Computed values

Formula, Symmetry, System, Theory, Result, lab value
monoclinic O4 Si1 Ti1, "C2/m, #12", -1.5% axial strain in the [010] direction, PET-MAD-S 1.6+D3(BJ) (machine-learned potential), ΔE vs. the undeformed cell 2.104 meV per atom; applied uniaxial stress (σ > 0 for tension) -4.696 GPa, -
trigonal ordered WSe₁.₅Te₀.₅, "P3m1, #156", +1% isotropic strain within the (0001) plane, PBE+D3(BJ), orientationally averaged effective hole mass (harmonic average) 0.881 m₀; ΔE vs. the undeformed cell 2.646 meV per atom; average in-plane stress (tensile positive) 2.057 GPa, -
orthorhombic Ge4 Ni2 Rh2 Y3, "Immm, #71", -, PBE, maximum local spin moment 0.000 Bohr magnetons, -
B2 YZn, Pm-3m, -, r²SCAN, atomic volume 23 Å³ per atom, volume 22.90 Å³/atom (diffraction)
HfTi3Si2Ge2, Pm, at 3 GPa, LDA, N(E) within ~0.2 eV of E_F 0.272 states/eV per atom, -
rutile HfO₂, -, "+3% (001) biaxial strain, out-of-plane dimension fixed", LDA, minimum optical phonon frequency ω_min at the Γ point (imaginary modes negative) 95.74 cm^-1, -
hexagonal B4 W1 Zr1, "P-6m2, #187", -, PBE, ΔE_f -0.5 eV per atom, -
cubic Mg₂Sn, -, -, LDA, atomic volume 25 Å³ per atom, volume 25.80 Å³/atom (diffraction)
cubic Hf1 K1 La1 Nb1 O6, "F-43m, #216", external pressure of 3 GPa, PBE, N(E) within ~0.2 eV of E_F 0.262 states/eV per atom, -
LaYAl2O6, I-42m, at 8 GPa, PBEsol, volumetric change -3.537 %, -
rhombohedral ordered Sc₀.₈Al₀.₂N, "R-3m, #166", -3.6% isotropic strain within the (0001) plane, PW91, computed band gap 0.0 eV, -
In2SbAlN4, I-4, on the lattice of In2GaAlN4, PBEsol, N(E) within ~0.2 eV of E_F 0.229 states/eV per atom, -